CuHg2AsS4 in Cm / r2SCAN+rVV10 / calculated density: 6.18 g/cm^3 / atomisation energy per atom: 2.82 eV/atom
TlFe2Se2 in Cmcm / r²SCAN / ΔEf: -0.4 eV/atom
Nb2NH in P3m1, no. 156 / r²SCAN / bulk modulus K: 229 GPa
ordered PdSe0.5S1.5 in P1, no. 1 / r2SCAN+rVV10 / magnetic moment: 0.0 μB per atom
Na(PF6)Ar in F-43m, no. 216 / PBE / average volume per atom: 17 A^3/atom
Y8As3I8 in R-3m, no. 166 / PBE / ΔEf: -1.4 eV/atom
silver copper oxide AgCuO2 in Pmmm, no. 47 / PBE / average volume per atom: 13 A^3/atom [lab value: AgCuO2 (R-3m): volume 12.39 Å³/atom (diffraction)]
Co2TiGa in Fm-3m / r²SCAN / ΔEf: -0.5 eV/atom [lab value: formation enthalpy -216.8 kJ/mol, or -0.5617 eV/atom (powder, 298 K, high-temperature direct synthesis calorimetry)]
MoSi2-type Ti2Pd in I4/mmm, no. 139 / r²SCAN / shear modulus μ: 65 GPa / E-modulus: 172 GPa
lithium magnesium molybdenum fluoride LiMgMoF6 in Cm, no. 8 / r2SCAN+U / calculated minimum direct band gap: 4.32 eV
potassium cobalt sulfide KCoS2 in I-4m2, no. 119 / r²SCAN / maximum local magnetic moment: 2.20 μ_B / saturation magnetisation μ_0M_s: 0.00 T / absolute spin polarisation at the Fermi level: 0.0 %
intermetallic La2Co5 in R-3m, no. 166 / r²SCAN / maximum local magnetic moment: 1.86 μ_B / saturation magnetisation μ_0M_s: 0.17 T / absolute spin polarisation at the Fermi level: 24 % / energy by which FM order is favored over the best competing order: -33 meV per magnetic atom
cesium copper sulfide CsCu3S2 in P-3m1, no. 164 / r²SCAN / high-frequency dielectric constant ε∞ (r2SCAN): 4.75
Ba2Pb in Fm-3m / PBE / ΔEf: -0.5 eV/atom [lab value: Ba2Pb (Pnma): formation enthalpy -201 kJ/mol]
Mn6FeRu in R-3m / r²SCAN / average volume per atom: 13 A^3/atom
intermetallic W2TcBe3 in P63/mmc, no. 194 / r²SCAN / average volume per atom: 12 A^3/atom
TiNbBO in Cmcm, no. 63 / PBE / ΔEf: -1.6 eV/atom
Co5Se4I2 in P-3m1, no. 164 / r2SCAN+rVV10 / calculated E_gap: 0.0 eV
NaFeO2 in P3121, double counting: following, kelvin: 600 / PBEsol+DMFT at 600 K, paramagnetic / calculated paramagnetic-phase band gap from dynamical mean-field theory: 3.8 eV / DMFT long-time local moment along one axis in the paramagnetic state, maximum over sites: 4.6 μ_B / largest equal-time local moment ⟨m_z²⟩^(1/2) from dynamical mean-field theory (DMFT): 4.68 μ_B
Y2Si2O7 (YDS) in P41212, no. 92 / r²SCAN / calculated density: 4.29 g/cm^3 / energy relative to competing phases: 6 meV per atom / atomisation energy per atom: 6.91 eV/atom [lab value: Y2Si2O7 (phase not stated): density 4.06 g/cm³]
KV(SO4)2 in R-3, no. 148 / HSE06 / calculated minimum direct band gap: 3.49 eV
cesium sodium zinc arsenide CsNa2Zn3As3 in P63/mcm, no. 193 / r²SCAN / ΔEf: -0.5 eV/atom
SrLaCuFeO5 in Pmmm, no. 47 / r2SCAN+U / average volume per atom: 13 A^3/atom
yttrium nickel silicide Y3NiSi3 in Imm2, no. 44 / r²SCAN / average volume per atom: 20 A^3/atom
nickel arsenide Ni7As in Fm-3m, no. 225 / PBE / magnetic moment: 0.3 μB per atom
intermetallic LaNi3Zn2 in P6/mmm, no. 191 / r²SCAN / calculated density: 8.10 g/cm^3 / energy relative to competing phases: 30 meV per atom / atomisation energy per atom: 3.81 eV/atom / DOS at the Fermi level: 0.47 per eV per atom
Ti3Mn3H in Fd-3m / r²SCAN / average volume per atom: 13 A^3/atom
cerium cadmium antimonide Ce2CdSb4 in P-4m2, no. 115 / r²SCAN / average volume per atom: 30 A^3/atom
magnesium mercury selenide MgHg2Se3 in Imm2, no. 44 / r2SCAN+rVV10 / bulk modulus K: 52 GPa
CrNbCl2F4 in C2/c, no. 15 / the learned potential PET-OMATPES, at its own relaxed structure and not DFT's / volume V from ML-potential-only geometry optimization: 21.63 A^3/atom / formation energy (MLIP relaxation, no DFT): -2.501 eV/atom / energy above hull (E_hull) from relaxation with only a machine learning interatomic potential: 77 meV per atom
Sb3O4Cl in P2/c, no. 13 / HSE06 / calculated minimum direct band gap: 4.03 eV
rubidium tin antimonide RbSnSb in Imm2, no. 44 / r2SCAN+rVV10 / calculated density: 4.89 g/cm^3 / energy relative to competing phases: 63 meV per atom / atomisation energy per atom: 2.73 eV/atom